Computed values

According to PBEsol+DMFT, Y2FeAl4Ga2 in I4/mmm has a largest screened d-shell local moment in the paramagnetic phase of 0.895 μB, a max. d-shell μ_inst of 1.812 μB and a quasiparticle mass enhancement 1/Z of 1.647.

According to HSE06 hybrid DFT, Ir substituting for Rh in EuRhAl4Si2 in P4/mmm (1 in 4) (remark: doubtful: it includes the strain energy of another functional's geometry) has a ΔE_sub of 0.0 eV.

According to r2SCAN meta-GGA, the neutral W vacancy (V_W) (site 2 of 3) in Rh5W3 in No. 38 (calculated in a cell of 32 atoms) has a mean outward relaxation of the nearest neighbours around the defect of -0.030 Å and a largest displacement magnitude among host-lattice atoms of 0.071 Å.

At the vdW-DF3-opt1 level, neutral antisite Sc on the Zr sublattice (Sc_Zr) in ScSiZr in No. 129 (24 atoms per supercell, pure elements as reference) shows a defect formation enthalpy ΔHf of 0.0 eV.

According to DFT (PBEsol), the neutral Zn vacancy (V_Zn) (next to 3 S and 1 Se) in Be2S3Se2Zn3 in No. 160 (calculated in a cell of 70 atoms) (remark: doubtful: the moment doesn't fit the electron count, so bands are partly filled on this k-mesh) has a total magnetic moment per cell of 0.999 μB and a largest local spin magnetic moment μ_spin of 0.071 μB.

At the MACE-MPA-0+D3(BJ) (machine-learned potential) level, the neutral S vacancy (V_S) in BiSBr (bismuth sulfide bromide) in No. 11 (24 atoms per supercell, pure elements as reference) shows a defect formation enthalpy ΔHf of 1.9 eV.

According to r2SCAN meta-GGA, the neutral vanadium vacancy (Vac_V) in MgO5SiV in No. 9 (32 atoms per supercell, pure elements as reference) has a defect formation enthalpy ΔHf of 9.3 eV.

At the r2SCAN+SOC level, Au2InPd in No. 123 shows a D(E) averaged from about 0.4 eV below to about 0.4 eV above EF of 0.392 states/eV per atom.

According to vdW-DF-cx, Ir substituting for Zn in wurtzite-stannite Cu2ZnGeS4 in Pmn21 (1 in 4) (remark: doubtful: it includes the strain energy of another functional's geometry) has a ΔE_sub of 3.0 eV.

According to vdW-DF-C09, the (11-20) surface of BaLaAu2Sn2 in P-3m1 (4.8 Å film) (remark: doubtful: it includes the strain energy of another functional's geometry) has a surface energy σ of 1.1 J/m².

According to DFT (PBEsol), a neutral native As interstitial (As_i) in AlAs6In5 in No. 6 (24 atoms per supercell, pure elements as reference) has a defect formation enthalpy ΔHf of 2.6 eV.

According to PET-OMat-S+D3(BJ) (machine-learned potential), a sheet of Hf5S6Se4 in C2/m (1 layer) has an energy of cleavage of 0.4 J/m².

According to DFT (PBEsol), Ba4Ni7P12Pt in No. 2 has an enthalpy of formation of -0.8 eV per atom.

At the DFT-LDA level, Mn substituting for Ga in chalcopyrite CuGaTe2 in I-42d (1 in 10) (remark: doubtful: the moment doesn't fit the electron count, so bands are partly filled on this k-mesh) shows a total magnetic moment per cell of 4.243 μB and a largest local spin magnetic moment μ_spin of 4.168 μB.

According to HSE06 hybrid DFT, Ni2PdPt in No. 166 has a D(E) averaged from about 0.2 eV below to about 0.2 eV above EF of 0.262 states/eV per atom, a spin polarization P close to the Fermi level of -8.70 % and a largest local spin magnetic moment μ_spin of 1.145 μB.

According to GAM, neutral antisite Zn on the Rh sublattice (Zn_Rh) in GeMgRh4Zn2 in No. 123 (32 atoms per supercell, pure elements as reference) (remark: doubtful: it includes the strain energy of another functional's geometry) has a defect formation enthalpy ΔHf of 1.1 eV.

According to r2SCAN meta-GGA, the FePtTi2 (110) surface in No. 123 (t_film = 10.1 Å) has a surface energy σ of 2.2 J/m².

At the r2SCAN+rVV10 level, the Ge2LaNiRu (100) surface in No. 119 (t_film = 8.1 Å) shows a calculated E_gap of 0.0 eV.

At the r2SCAN meta-GGA level, ordered GaP0.5As0.5 in No. 123 shows a calculated E_gap of 0.0 eV. In experiments on GaP0.5As0.5 (alloy, F-43m), the band gap is 2.0 eV (300 K).

At the PET-OMAD-S+D3(BJ) (machine-learned potential) level, ordered Cs0.25K0.75Au in No. 229 shows a shear sound speed (polycrystalline) of 1.195 km/s and a θD from the mean sound velocity of 130.7 K.

According to HSE06 hybrid DFT, Rh replacing Os (Rh_Os) (site 2 of 2) in OsSi2 (osmium disilicide) in No. 64 (on 1 of 8 sublattice sites) (remark: doubtful: it includes the strain energy of another functional's geometry) has a ΔE_sub of 0.7 eV.

At the HSE03 level, AsCo6P5Ta3 in No. 159 (well-separated dopants) shows a D(E) averaged from about 0.4 eV below to about 0.4 eV above EF of 0.400 states/eV per atom.

At the DFT (PBEsol) level, the (100) surface of CaTl2I4 in C2/m (13.0 Å film) shows an avg. NN distance rNN of 3.160 Å, a geometric slab thickness excluding atomic radii of 10.61 Å and a minimum interatomic distance of 3.038 Å.

According to r2SCAN meta-GGA, the (100) surface of Rb2CrCl4 in I4/mmm (7.4 Å film) has an avg. NN distance rNN of 2.673 Å, a geometric slab thickness excluding atomic radii of 5.494 Å and a minimum interatomic distance of 2.383 Å.